DFT-r2SCAN predicts that mullite-type BiMn2O5 has a cell volume per atom of 11.6 Å³ per atom. When it is measured, the volume is 11.59 Å³/atom (diffraction).
MS2 predicts that CsCl-type HfCo has a cell volume per atom of 15.5 Å³ per atom. As measured, HfCo (Pm-3m) has a volume of 15.84 Å³/atom (diffraction).